With GFN1-xTB (tight binding), we obtain for SiGe7 (P-43m) ((110) biaxial strain, ε = +1%) a strain-induced change in total energy of 1.962 meV/atom and an average in-plane stress (tensile positive) of 1.285 GPa.

Calculations on 2H-GaAs ((0001) biaxial strain, ε = -0.75%) with RPBE yield a strain-induced change in total energy of 1.382 meV/atom and an average in-plane stress (tensile positive) of -1.083 GPa.

Calculations on Ti2Nb3Ge3 (P6_3/mcm) with PET-OMat-S (machine-learned potential) yield a volume per atom of 16.4 Å3/atom.

Calculations on NbW (Cmm2) with GGA-PBE yield a calculated band gap Eg of 0.00 eV.

Calculations on cubic TiBaO3 ([111] axis strained uniaxially by +2%) with r²SCAN yield a volume per atom of 13.0 Å3/atom. Measurements on unstrained TiBaO3 (Pm-3m) find a volume of 12.86 Å³/atom (diffraction).

With GW (G₀W₀@PBE), we obtain for Zn2SSe (P3m1) a calculated minimum direct energy gap of 2.445 eV.

Calculations on InAgI2 (I4/mcm) (+2% biaxial (110) strain at constant perpendicular cell length) with HSE06@PBE yield a calculated band gap Eg of 1.48 eV.

Calculations on Zr7Sr2O16 (R-3) with GGA-PBEsol yield a volume per atom of 12.6 Å3/atom.

Calculations on Sc2La3As5 (C2/m) (at a pressure of 6 GPa) with GGA-PBEsol yield an a of 13.29 Å, a lattice parameter b of 4.048 Å, a c lattice constant of 9.928 Å, a mass per unit volume of 6.280 g/cm³, a mean nearest-neighbour distance of 2.789 Å and a mean bond length between the As site and its 6 nearest neighbours of 2.862 Å.

Calculations on TiO2 (P4_2/nmc) with BLYP yield a volume per atom of 10.6 Å3/atom. In the lab, TiO2 (P42/mnm) shows a volume of 10.41 Å³/atom (diffraction).

Calculations on ScCoTe (P4/nmm) with GGA-PBEsol yield a mass per unit volume of 6.514 g/cm³ and a mean nearest-neighbour distance of 2.658 Å.

Calculations on TiSiC2 (P3m1) (at 9 GPa) with GGA-PBEsol yield a CBM effective mass of 0.88 m_e.

With GGA-PBEsol, we obtain for TaHfGe2 (P4/mmm) a lowest ω_opt(Γ) (< 0 if imaginary) of 49.50 cm⁻¹.

Calculations on Sn4Ag3Rh (P2/m) with GGA-PBE yield an average DOS within approximately ±0.2 eV of the Fermi level of 0.424 states/eV per atom.

With GGA-PBEsol, we obtain for a nanosheet of YCBr an average DOS within approximately ±0.2 eV of the Fermi level of 0.281 states/eV per atom.

With PBE+D3(BJ), we obtain for MoWSSe3 (P3m1) a volume per atom of 19.1 Å3/atom.

Calculations on In3GaTe4 (P3m1) with PBEsol+D3 yield an elastic constant C44 of 10.03 GPa and a Voigt-Reuss-Hill Poisson ratio ν_VRH of 0.260.

With SevenNet-l3i5 (machine-learned potential), we obtain for chalcopyrite AlCuS2 ([100] axis strained uniaxially by +1%) a strain-induced change in total energy of 0.315 meV/atom and an applied uniaxial stress (σ > 0 for tension) of 0.544 GPa.

With PET-OMAD-S (machine-learned potential), we obtain for Pb2KCl5 (I4/mcm) (at a pressure of 3 GPa) a volume per atom of 23.9 Å3/atom. Measurements on Pb2KCl5 (P21/c) at ambient pressure find a volume of 27.44 Å³/atom (diffraction).

Calculations on AlYO3 (R32) ((0001) biaxial strain, ε = +1%) with GGA-PBEsol yield a calculated band gap Eg of 3.99 eV.

With HSE06@PBE, we obtain for MoW3Te8 (Pmm2) ((010) biaxial strain, ε = +1.5%) a calculated band gap Eg of 1.14 eV.

Calculations on TaAlCSi (R3m) with PET-OMat-S (machine-learned potential) yield a volume per atom of 13.4 Å3/atom.

Calculations on SnNiS2 (P-3m1) with MACE-MPA-0 (machine-learned potential) yield a formation energy of -0.21 eV/atom.

Calculations on Ti3HfO8 (C2/m) ([010] axis strained uniaxially by -3%) with GGA-PBEsol yield a first-shell Hf bond distance (max.) of 2.067 Å and a mean lateral strain ε_lat of 1.017 %.

With GGA-PBEsol, we obtain for K2NiF4-type Ca2SiO4 (remark: without LO-TO splitting) a highest phonon wavenumber at q = 0 (without LO–TO splitting) of 743 cm⁻¹.

With HSE06@PBE, we obtain for AlGa3Sb4 (P3m1) a calculated band gap Eg of 0.67 eV.

With PET-MAD-S 1.6+D3(BJ) (machine-learned potential), we obtain for 2H β-GaSe ((0001) biaxial strain, ε = +2.4%) a volume per atom of 25.3 Å3/atom. Experiment gives unstrained GaSe (P63/mmc) a volume of 24.13 Å³/atom (diffraction).

With r²SCAN, we obtain for Mg2GeSiO6 (R3) a lowest ω_opt(Γ) (< 0 if imaginary) of 248.6 cm⁻¹, an average electronic part of the relative permittivity of 3.197, a directionally averaged long-wavelength refractive index of 1.788 and a birefringence n∥ − n⊥ relative to the optic axis of -0.066.

With r2SCAN+rVV10, we obtain for MnK2F4 (I4/mmm) a maximum atom-resolved spin moment of 4.567 μB. When it is measured, the ordered moment is 4.54 μB (K2NiF4 type, single crystal, for Mn, 4.2 K, neutron scattering).

Calculations on GaCuO2 (P-6m2) with LDA yield a magnetization M of 0.09 μB per atom.

Calculations on cubic AlLaO3 (Pm-3m) ([110] axis strained uniaxially by +2%) with SCAN yield a CBM effective mass of 0.54 m_e.

Calculations on In5P4As (R3m) with LAK yield a CBM effective mass of 0.08 m_e.